First-principles data

GaIn3P2As2 [Fmm2, No. 42]; SevenNet-0 (machine-learned potential); V/N 26.3 A^3/atom
Al3Pt2 [P-3m1, No. 164], neutral V_Pt defect, 30-site supercell, μ_Al at the Al-rich limit; GGA-PBE; formation enthalpy 0.61 eV
chalcopyrite GaAgSe2 [I-42d, No. 122], (110) slab, film thickness 8.4 Å; GGA-PBEsol; mean nearest-neighbor separation 2.422 Å; film thickness t from the outermost nuclear positions 7.366 Å; shortest interatomic contact 2.309 Å
β-Ge3N4 [P63/m]; PET-MAD-S 1.6 (machine-learned potential); V/N 12.3 A^3/atom
TiZrSi2 [Pmn2_1, No. 31], (100) slab, film thickness 7.5 Å; PET-MAD-S 1.6 (machine-learned potential); surface energy per unit area 1.98 J m-2
Al2GaScIn2N6 [Cm, No. 8]; PET-OMat-S+D3(BJ) (machine-learned potential); transverse wave speed c_T in a polycrystalline solid 3.704 km/s; Debye temperature (elastic) 525.9 K
Al3YN4 [P3m1, No. 156], C_N defect (site 2 of 4), site fraction 1/16; GGA-PBE; ΔE_sub 4.26 eV
AlBN2 [Pmc2_1, No. 26], (010) slab, film thickness 10.0 Å; GGA-PBEsol; electron affinity (EA) 3.22 eV
NiAs-type CrTe [P63/mmc]; HSE; net spin moment 1.99 Bohr magnetons per atom; vs lab value: saturation moment per atom 1.2 μB (extrapolated to 0 K)
Cu [Fm-3m, No. 225]; GGA-PBE; V/N 11.9 A^3/atom; vs lab value: volume 11.81 Å³/atom (diffraction)
Zr4CN3 [R-3m, No. 166], Hf_Zr defect (next to 3 C and 3 N), site fraction 1/16; GGA-PBE; a-axis lattice constant 3.272 Å; lattice parameter c 32.05 Å; average nearest-neighbor distance at the 6-coordinate dopant site 2.305 Å; change in average atomic volume -0.239 %
Al5GaN6 [P31m, No. 157], Pb_Al defect (site 1 of 2), site fraction 1/15; GGA-PBE; total spin moment m_s of the cell 0.925 Bohr magnetons; largest local spin magnetic moment μ_spin 0.159 Bohr magnetons
Zn2CdMgO4 [P3m1, No. 156], (11-20) slab, film thickness 8.4 Å; PBEsol+D3(BJ); calculated direct band gap 1.350 eV
CaCu5-type Ni5La [P6/mmm, No. 191], K_La defect, 25% K doping; GGA-PBEsol; DOS within ~0.4 eV of E_F 1.165 states/eV per atom; spin polarization near the Fermi level -32.91 %; largest local spin magnetic moment μ_spin 0.382 Bohr magnetons
Co7Hf4Ge6 [Im-3m, No. 229], neutral V_Co defect (4-fold site), 34-atom supercell, elemental reference states; LAK (remark: doubtful: it includes the strain energy of another functional's geometry); formation enthalpy 1.17 eV
RbCl [Pm-3m], (110) surface, 13.7 Å film; GGA-PBEsol; surface energy per unit area 0.19 J m-2
orthorhombic tridymite (SiO2) [C222_1, No. 20], (110) slab, film thickness 13.1 Å; HSE06@PBE; electron affinity (EA) 4.14 eV; vs lab value: SiO2 (amorphous): electron affinity 0.9 eV (298 K)
AlRu [P2_13, No. 198], (001) slab, film thickness 4.8 Å; PET-OMat-S (machine-learned potential); surface energy per unit area 1.81 J m-2
Rh2CuAl [Pmm2]; r²SCAN; calculated bandgap energy 0.00 eV
GeSiO4 [Cc, No. 9], (010) slab, film thickness 8.9 Å; GGA-PBEsol (remark: doubtful: it includes the strain energy of another functional's geometry); surface energy per unit area 1.51 J m-2
Ga4Se3S3 [P1, No. 1]; HSE06@PBE; calculated bandgap energy 2.02 eV
Co2Ni2Si7Ge [Fmm2], In substituting for Si (site 1 of 5), 1 in 14; r²SCAN; ΔE_sub 1.55 eV
CoScSi [Fmmm, No. 69]; GGA-PBEsol; formation enthalpy -0.46 eV atom⁻¹
SnGeSSe [Pmc2_1, No. 26], two-dimensional (2D) nanosheet, 1L; HSE06@PBE (remark: doubtful); electron affinity (EA) 3.65 eV
zinc blende BiTl, (110) slab, film thickness 19.4 Å; r²SCAN+SOC (remark: doubtful: the cells may differ in a second way, such as a distortion that only some of them made, so their differences needn't come from the stated change); DOS within ~0.2 eV of E_F 0.176 states/eV per atom
Al7GaN8 [Pmm2, No. 25], neutral H_i defect, 32-atom supercell, elemental reference states; MACE-MPA-0 (machine-learned potential); formation enthalpy 1.59 eV
GaAlP2, (11-20) film, about 8 Å thick ({110} on the underlying cubic axes), with Sb for the outermost P; GGA-PBEsol (remark: doubtful: the gap is so narrow that the bands may be crossed or inverted); calculated bandgap energy 0.06 eV
NiPdSi2 [P4mm, No. 99], (110) slab, film thickness 6.8 Å; GGA-PBE; workfunction 4.71 eV
AlGa2ScO6 [R3, No. 146]; GGA-PBEsol; static relative permittivity 15.8
PbBaS2 [R-3m, No. 166]; GGA-PBEsol; a-axis lattice constant 4.352 Å; lattice parameter c 21.15 Å
Ti2Rh [I4/mcm], Ag substituting for Rh, 25% Ag; r²SCAN; DOS within ~0.4 eV of E_F 1.464 states/eV per atom
GaInN2 [P-4m2, No. 115], Al_Ga defect, site fraction 1/8; GGA-PBEsol; a-axis lattice constant 3.331 Å; lattice parameter c 4.775 Å; average nearest-neighbor distance at the 4-coordinate dopant site 1.919 Å; change in average atomic volume -0.454 %